Computed values

monoclinic GePb5Y4 [C2/m, #12] by PET-MAD-S 1.6 (machine-learned potential) -> mean atomic volume 28.3 Å3/atom
tetragonal Br5K2STa [I4mm, #107] by PBEsol -> mean atomic volume 30.1 Å3/atom
rhombohedral C2CaO6Sn [R-3, #148] by TM -> mean atomic volume 13.1 Å3/atom
monoclinic K4NiPdS4 [C2/m, #12], (001) biaxial strain, ε = -1.2% by HSE06 -> mean atomic volume 23.3 Å3/atom
MgAu2GeSe4 [I-42m] by PET-MAD-S 1.6 (machine-learned potential) -> mean atomic volume 25.3 Å3/atom
trigonal LaMgNi2Sb2 [P-3m1, #164] by mBEEF -> mean atomic volume 19.7 Å3/atom
Ruddlesden–Popper O10Sr4Ti3, under an applied pressure of 9 GPa by PBEsol -> mean atomic volume 11.9 Å3/atom
hexagonal ordered Ta0.5Nb0.5Ir3 [P-6m2, #187] by r²SCAN -> mean atomic volume 14.9 Å3/atom
Ta2TiWCo8 [P-4m2], at 4 GPa by MACE-MPA-0 (machine-learned potential) -> mean atomic volume 12.3 Å3/atom
Al2V3Mo2 [R-3m] by HSE06 -> mean atomic volume 14.3 Å3/atom
LiLa2FeO6 [R-3], -1% biaxial strain in the (11-20) plane by r²SCAN+rVV10 (remark: not the ground state) -> mean atomic volume 10.9 Å3/atom
full-Heusler Co2GaZr [Fm-3m, #225], (001) biaxial strain, ε = +1% by r²SCAN -> mean atomic volume 13.9 Å3/atom
SrSnO3 [Imma], +2% biaxial strain in the (100) plane by SevenNet-l3i5 (machine-learned potential) -> mean atomic volume 14.2 Å3/atom [experiment: unstrained SrSnO3 (Pnma): volume = 13.07 Å³/atom (diffraction)]
tetragonal LuNOV [P4/mmm, #123] by PET-OMat-S (machine-learned potential) -> mean atomic volume 12.1 Å3/atom
triclinic C6H6N2O2Te [P-1, #2], (001) biaxial strain, ε = -1% by rVV10 -> mean atomic volume 11.3 Å3/atom
Ta2W3Nb2 [R-3m] by SCAN+rVV10 -> mean atomic volume 16.6 Å3/atom
Cd3Hg4STe6 [R3m] by PBEsol -> mean atomic volume 33.0 Å3/atom
tetragonal Ga4GePb4S12 [P-42_1c, #114] by HSE06 -> mean atomic volume 24.6 Å3/atom [experiment: volume = 23.43 Å³/atom (293 K, diffraction)]
trigonal ordered Ga0.75In0.25As [P3m1, #156] by MACE-MPA-0 (machine-learned potential) -> mean atomic volume 25.3 Å3/atom
orthorhombic Al2CoCrPt2Ti2 [Pmmm, #47], -0.75% uniaxial strain parallel to [100] by PBEsol -> mean atomic volume 13.5 Å3/atom
trigonal Al3Cu2 [P-3m1, #164], +1.6% uniaxial strain parallel to [1-100] by r²SCAN -> mean atomic volume 14.6 Å3/atom
tetragonal Al2GeS [I-42d, #122] by PBEsol -> mean atomic volume 21.9 Å3/atom
orthorhombic Cr2O5Sr2 [Pmmm, #47] by PET-OMat-S (machine-learned potential) -> mean atomic volume 13.4 Å3/atom
Co3Ni [Pmmn] by PBEsol -> mean atomic volume 10.4 Å3/atom
rhombohedral ordered Ta0.2Nb0.8N [R-3m, #166], under an applied pressure of 1.5 GPa by PBEsol -> mean atomic volume 10.5 Å3/atom
triclinic S4SbSr [P-1, #2], (001) biaxial strain, ε = +3% by r²SCAN -> mean atomic volume 27.0 Å3/atom
Co2Ge [Pnma], no spin by r²SCAN -> mean atomic volume 11.1 Å3/atom
rhombohedral As2Te3 (diarsenic tritelluride) [R-3c, #167] by PET-MAD-S 1.6 (machine-learned potential) -> mean atomic volume 31.2 Å3/atom [experiment: As2Te3 (C2/m): volume = 28.25 Å³/atom (diffraction)]
tetragonal K2MoOCl5 (potassium pentachlorooxomolybdate(V)) [I4mm, #107], -3% uniaxial strain parallel to [100] by PBEsol -> mean atomic volume 24.7 Å3/atom [experiment: unstrained K2MoOCl5 (Pnma): volume = 25.21 Å³/atom (diffraction)]
monoclinic CdSSeSn [P2/m, #10], (001) biaxial strain, ε = -0.8% by r²SCAN -> mean atomic volume 23.7 Å3/atom
monoclinic ordered Ga0.75Al0.25Sb [Cm, #8] by r²SCAN -> mean atomic volume 29.1 Å3/atom
tetragonal CsHI2 [I4/mcm, #140] by HSE06 -> mean atomic volume 44.1 Å3/atom